First-principles data

DFT (r2SCAN) gives MnIrGe [P4/nmm] a volume per atom of 16.1 Å³/atom.

DFT (r2SCAN) predicts that Mg2Zn3Ga [P63/mmc] has a volume per atom of 16.5 Å³/atom.

DFT (r2SCAN) gives CuBe2AlSe4 [Pmn21] a volume per atom of 19.4 Å³/atom.

DFT-PBE predicts that CuPtF6 [#2] has a volume per atom of 13.2 Å³/atom. Measurements on it find a volume of 12.28 Å³/atom (diffraction).

DFT (r2SCAN) predicts that LaHg2 [#191] (no spin) has a volume per atom of 26.6 Å³/atom. In the lab, LaHg2 (P6/mmm) shows a volume of 25.83 Å³/atom (diffraction).

DFT (r2SCAN) predicts that ordered Rb0.5Na0.5N3 [#15] has a volume per atom of 17.8 Å³/atom.

DFT (r2SCAN) predicts that Ni6Ge2Si [P-62m] has a volume per atom of 11.5 Å³/atom.

DFT (r2SCAN) gives KAgF5 [P21] a volume per atom of 14.9 Å³/atom.

r2SCAN+rVV10 predicts that KSbSeS [#9] has a volume per atom of 31.2 Å³/atom.

DFT-PBE gives CuBeP [#216] a volume per atom of 12.8 Å³/atom.

r2SCAN+U+rVV10 gives NaMnF4 [C2/m] a volume per atom of 12.7 Å³/atom. When NaMnF4 (P21/c) is measured, the volume is 12.78 Å³/atom (diffraction).

DFT (r2SCAN) predicts that ZrTiAs [#129] has a volume per atom of 17.7 Å³/atom.

DFT (r2SCAN) gives Ba3ZnON2 [P4/mmm] a volume per atom of 22.1 Å³/atom.

r2SCAN+rVV10 gives Li3Ti3Cl14 [#1] a volume per atom of 23.6 Å³/atom.

DFT (r2SCAN) predicts that Gd3Pt13Pb2 [#44] has a volume per atom of 18.4 Å³/atom.

r2SCAN+U gives Cs4Fe5O10 [#5] a volume per atom of 18.7 Å³/atom.

r2SCAN+rVV10 gives Li3Cr3V2S8 [#164] a volume per atom of 15.3 Å³/atom.

DFT (r2SCAN) predicts that elpasolite-type (NH4)2NaAlF6 has a volume per atom of 8.1 Å³/atom. When it is measured, the volume is 8.07 Å³/atom (295 K, diffraction).

r2SCAN+rVV10 predicts that Co3Mn2O6(OH)4 [#8] has a volume per atom of 7.6 Å³/atom.

r2SCAN+rVV10 gives Rb2S2 (rubidium disulfide) [#189] a volume per atom of 33.8 Å³/atom. As measured, Rb2S2 (R-3m) has a volume of 39.38 Å³/atom (diffraction).

DFT-PBE predicts that Ca2CoSnO6 [#14] has a volume per atom of 11.6 Å³/atom.

r2SCAN+rVV10 gives NaAlS2 [#164] a volume per atom of 17.7 Å³/atom.

DFT (r2SCAN) predicts that Co3NiSi2 [#11] has a volume per atom of 10.5 Å³/atom.

DFT-PBE predicts that CaMo2B6 [#191] has a volume per atom of 9.4 Å³/atom.